First-principles data

We ran WC on europium zinc hydride (Eu2ZnH6) (P-3m1) and found that its magnetic moment is 1.55 μB/atom.

We ran DFT (r2SCAN) on La2FeGaC (P4/mmm) (on the lattice of Sc2FeGaC) and found that its magnetic moment is 0.11 μB/atom.

When gadolinium yttrium aluminum oxide (GdY3Al4O12) (Pm) is calculated with hybrid DFT (HSE06), the magnetic moment is 0.35 μB/atom.

We ran N12 on strontium iron oxide (SrFe2O6) (P63/mcm) (in the unit cell of SrRu2O6) and found that its magnetic moment is 0.67 μB/atom.

We ran DFT (PBEsol) on lead iron tantalum oxide (Pb2FeTaO6) (P4/mmm) (remark: not the ground state) and found that its magnetic moment is 0.36 μB/atom.

We ran LDA+SOC on magnesium iridium cobalt carbide (MgIr2CoC) (P4/mmm) and found that its magnetic moment is 0.10 μB/atom.

In experiments on CoPt (P4/mmm), the net moment is 1.2 μB/atom. When fct CoPt is calculated with PBEsol+SOC, the magnetic moment is 1.08 μB/atom.

When vanadium niobium germanide (VNbGe2) (P-6m2) (under 5 GPa pressure) is calculated with PBEsol+SOC, the magnetic moment is 0.39 μB/atom.